Computed values

According to r2SCANh, cerussite (PbCO3) [Pnma] has an average volume per atom of 13 A^3/atom. As measured, PbCO3 (Pnma) has a volume of 13.50 Å³/atom (diffraction).